Calculated properties

formula & symmetry & method & bulk modulus [GPa] & measured \\
\hline
ruthenium diboride (RuB2) & Pmmn & r2SCAN & 297 & bulk modulus = 281 GPa (X-ray diffraction under pressure) \\
Sr4GaSb & Pnma & r2SCAN+rVV10 & 28 & - \\
Hg3TeS2 & Cc & r2SCAN & 50 & - \\
Cu5Au7 & C2/m & r2SCAN & 153 & - \\
La16FeCu15Sb32 & I-42m & r2SCAN+rVV10 & 73 & - \\
MnFeP2 & Pmc2_1 & r2SCAN & 148 & - \\
InAsS & P2_1/m & r2SCAN+rVV10 & 60 & - \\
YHf2N3 & P-3m1 & r2SCAN+rVV10 & 246 & - \\